Simulation summary

Compound & Space group & Case & Functional & Remark & Result & measured \\
\hline
monoclinic PtPd₄Mn & C2/m, #12 & - & r2SCAN+rVV10 & not the ground state & volume 14.8 Å³ per atom & - \\
hexagonal PdBaP & P6̄m2, #187 & point defect Va(Pd)⁰, 24-atom supercell, referenced to the pure elements & r2SCAN & - & formation energy 1.23 eV & - \\
Ti2PtAl3 & P63/mmc & - & PBEsol & - & lattice constant a 5.142 Å; lattice constant c 8.064 Å; density 6.687 g/cm³; mean distance to the nearest neighbour 2.636 Å; shortest distance between two atoms 2.509 Å & - \\
Mg2Au3Ag4 & C2/m & (100) surface, 8.7 Å film & HSE06 & - & calculated band gap 0.00 eV & - \\
orthorhombic AlInP₂ & Aem2, #39 & point defect Sn(In) (site 1 of 2), 1 of 8 replaced & HSE06 & doubtful: it includes the strain energy of another functional's geometry & substitution energy 1.57 eV & - \\
tetragonal Al₄InAu₃Ca₂ & P4̄m2, #115 & point defect Ge(In), 1 of 4 replaced & WC & doubtful: it includes the strain energy of another functional's geometry & substitution energy -0.29 eV & - \\
PdAl3 & Pnma & - & r2SCAN-L & - & calculated band gap 0.00 eV & - \\
orthorhombic Ga₂AlN₃(100) slab & Cmc2₁, #36 & 4.7-Å-thick slab & HSE06@PBE & - & calculated band gap 2.69 eV & Ga2AlN3 (alloy, P63mc): band gap 4.09 eV (film, photoluminescence peak) \\
orthorhombic Cu₂GeS₂Te & Imm2, #44 & - & r2SCAN & - & calculated band gap 0.33 eV & - \\
tetragonal PaCl₄(110) slab & I4₁/amd, #141 & 11.7-Å-thick slab & PBEsol & - & largest spin moment on one atom 1.049 μB & - \\
Ta3W2 & I4/mmm & Mo substituting for W, 1 in 10 & r2SCAN & - & lattice constant a 3.240 Å; lattice constant c 16.23 Å; mean distance from the doped site to its 8 nearest neighbours 2.783 Å; change in volume per atom -0.082 % & - \\
CuYbSb₂ & - & thin film exposing the (100) face, approximately 13 Å thick, with Y on the outermost Yb sites & r2SCAN & - & work function 4.10 eV & - \\
tetragonal TaCuLi₂Te₄ & P4̄2m, #111 & - & r2SCAN & doubtful & mean electron effective mass 0.88 electron masses & - \\
monoclinic ZrS₃ & P2₁/m, #11 & point defect C(S) (site 1 of 3), 1 of 24 replaced & PET-OMat-S (machine-learned potential) & doubtful: it includes the strain energy of another functional's geometry & substitution energy 3.91 eV & - \\
triclinic Au₃ScO₆ & P1̄, #2 & point defect Pt(Au) (site 1 of 3), 1 of 9 replaced & TM & doubtful: it includes the strain energy of another functional's geometry & substitution energy -0.37 eV & - \\
Pt9CuSn2 & P4/mmm & Au substituting for Pt (site 4 of 4), 1 in 18 & r2SCAN+SOC & doubtful: it includes the strain energy of another functional's geometry & substitution energy 0.26 eV & - \\
cubic AuPdYMg(110) slab & F4̄3m, #216 & 4.8-Å-thick slab & r2SCAN+SOC & - & work function 3.21 eV & - \\
rhombohedral Fe₃C & R3̄c, #167 & point defect B(C), 1 of 8 replaced & PBEsol & - & density of states within about 0.4 eV of the Fermi level 0.882 states/eV per atom; spin polarisation near the Fermi level -35.65 %; net spin moment of the cell 42.74 μB; largest spin moment on one atom 1.907 μB & - \\
tetragonal AuAgPd₄Cr₂ & I4/mmm, #139 & - & r2SCAN+SOC & - & density of states within about 0.4 eV of the Fermi level 0.766 states/eV per atom; largest spin moment on one atom 3.659 μB; largest orbital moment on one atom, in size 0.021 μB & - \\
tetragonal AgIrSc₂ & P4/mmm, #123 & - & PBEsol & - & density of states within about 0.4 eV of the Fermi level 0.624 states/eV per atom & - \\
rhombohedral AuPt₂Fe & R3̄m, #166 & - & HSE12s & doubtful: the run may have ended in a false, metastable or unconverged electronic or spin state & density of states within about 0.2 eV of the Fermi level 0.476 states/eV per atom; spin polarisation near the Fermi level -46.34 %; largest spin moment on one atom 3.738 μB & - \\
Y6Lu2O & Fm-3m & - & SevenNet-l3i5 (machine-learned potential) & - & Poisson's ratio (Hill average) 0.402; longitudinal speed of sound in a polycrystal 3.220 km/s; transverse speed of sound in a polycrystal 1.303 km/s; elastic Debye temperature 144.8 K & - \\
tetragonal AgAu₅Sb & P4/mmm, #123 & point defect Va(Au)⁰ (10-fold site), simulation box of 28 atoms & PBEsol & - & density of states within about 0.4 eV of the Fermi level 0.364 states/eV per atom & - \\
triclinic Al₂Ga₅N₅P₂ & P1, #1 & point defect Ga(Al)⁰ (3-fold site), 28-atom supercell, referenced to the pure elements & HSE06 & doubtful: it includes the strain energy of another functional's geometry & formation energy 1.45 eV & - \\